Calculated properties

Crystal; Symmetry; Theory; Remark; Result; experiment
YbAl2; Fd-3m; PBE+D3; -; cell parameter a 7.762 angstrom; a = 7.877 Å (Cu2Mg type)
CdI2-type VCl2; -; PBE0; in its own antiferromagnetic order; magnetization M 0.00 μB/atom; -
Cr3B4; Immm; PET-OMat (a learned potential that was trained on PBE), at its own relaxed structure and not DFT's; -; mean atomic volume 8.0 Å³/atom; volume 8.20 Å³/atom (diffraction)
C15 HfV2; Fd-3m; BLYP; -; cell parameter a 7.384 angstrom; a = 7.4 Å (C15 Laves, 298 K)